Simulation summary

LaCoNiAs2 (space group F222); DFT-PBEsol; a 5.736 angstrom; length of lattice vector b 5.741 angstrom; length of lattice vector c 10.11 angstrom; ρ_calc 8.103 g/cc; mean nearest-neighbor separation 2.503 angstrom; Ni–neighbour distance averaged over the 4 closest atoms 2.333 angstrom
BaFCl (space group P4/nmm); DFT-HSE06; calculated band gap Eg 6.84 eV
FeGa3 (space group P4_2/mnm); PET-OMat-S+D3(BJ) (machine-learned potential); formation energy from the elements -0.25 eV atom⁻¹ [experiment: formation enthalpy = -99.2 kJ/mol (powder, 298 K, direct synthesis calorimetry)]
V2Al3 (space group C2/m), +2% uniaxial strain along [001], other dimensions held; PET-OMAD-S (machine-learned potential); frequency of the lowest Γ-point optical mode (negative values denote imaginary frequencies) 192.2 cm⁻¹
TiTaMg2 (space group P4/mmm); DFT-HSE06 (remark: doubtful); frequency of the lowest Γ-point optical mode (negative values denote imaginary frequencies) 104.1 cm⁻¹
InAlP2 (space group P-4m2), at 0.5 GPa; DFT-r2SCAN; calculated minimum vertical band gap 1.761 eV [experiment: Al0.5In0.5P (alloy, F-43m): smallest direct gap = 2.61 eV (film, 6e+17 carriers per cm³, p-type cladding layer in laser structure, photoreflectance)]
Pb2CuO4 (space group I4/mmm); MACE-MPA-0 (machine-learned potential); average volume per atom 14.0 Å3/atom
HfTeSe (space group C2/m), -0.75% (100) biaxial strain; r2SCAN+D3(BJ); calculated band gap Eg 0.00 eV
HfSn2S5Se (space group P3m1); r2SCAN+D3(BJ); calculated band gap Eg 1.07 eV
V4Mo (space group R-3m), under an applied pressure of 8 GPa; TM; average volume per atom 13.2 Å3/atom
Hg2Sn2BiAs3 (space group C2); DFT-r2SCAN; DOS within ~0.4 eV of EF 0.086 states/eV per atom; alloy formation enthalpy from the I-42d parent compounds HgSnAs2 and HgSnBi2 17.33 meV atom⁻¹
Rb2AgAsF6 (space group Fm-3m); r2SCAN+D3(BJ)-ATM; static dielectric constant 17.1
CsScC2S6 (space group R-3), using the CsAlC2S6 cell parameters; DFT-HSE06; calculated band gap Eg 1.95 eV
Hf2CTe (space group R-3m); DFT-r2SCAN; DOS within ~0.2 eV of EF 0.305 states/eV per atom; average vF 3.807 10⁵ m/s; Drude plasma energy ħω_p averaged over directions 2.912 eV; in-plane Drude plasma frequency 3.354 eV; (ρλ)_ab 21.62 10⁻¹⁶ Ω m²
LaWO4 (space group Cmmm); DFT-PBEsol; bulk modulus K 173 GPa
MoS2 (space group R-3m), on the lattice of HfS2; rVV10 (remark: doubtful); net magnetic moment μ 0.65 μB per atom